[r2SCAN] WSeS, sheet (remark: doubtful): ionization potential (IP) = 5.71 eV
[PBE] ferroelectric LiNbO3(11-20) slab (R3c, #161), 5.2 Å film: ionization potential (IP) = 6.33 eV
[optB88-vdW] SnGeSb4Te8, nanosheet (remark: doubtful): ionization potential (IP) = 4.65 eV
[rSCAN] Mg2Ge, film, in (111) orientation,, about 11 Å thick, with Ca for the outermost Mg: ionization potential (IP) = 2.16 eV
[optB88-vdW] Ga5NP3As(100) slab (Imm2, #44), 3.8 Å film: ionization potential (IP) = 5.20 eV
[HSE06] SnBiSbTe4 (R3m, #160), nanosheet, 2 layers (remark: doubtful): ionization potential (IP) = 4.95 eV
[PBE] Cu2SnS3 (Cc), (010) surface, 11.6 Å film: ionization potential (IP) = 4.93 eV; vs experiment: Cu2SnS3 (Cc): ionisation energy 5.18 eV (powder, photoemission yield spectroscopy)
[PBE] Pb2TiSnO6 (Amm2), (010) surface, 12.0 Å film: ionization potential (IP) = 5.30 eV
[LAK] SnSi5(010) slab (Imm2, #44), 5.9 Å film, hydrogen-capped: ionization potential (IP) = 4.55 eV
[HSE06@PBE] Sn2ZnO3(100) slab (C2/m, #12), 8.9 Å film: ionization potential (IP) = 5.49 eV
[PBE] HfPt2S6, nanosheet: ionization potential (IP) = 6.21 eV
[PBEsol] KAgSiO3(001) slab (C2/c, #15), 10.0 Å film: ionization potential (IP) = 3.97 eV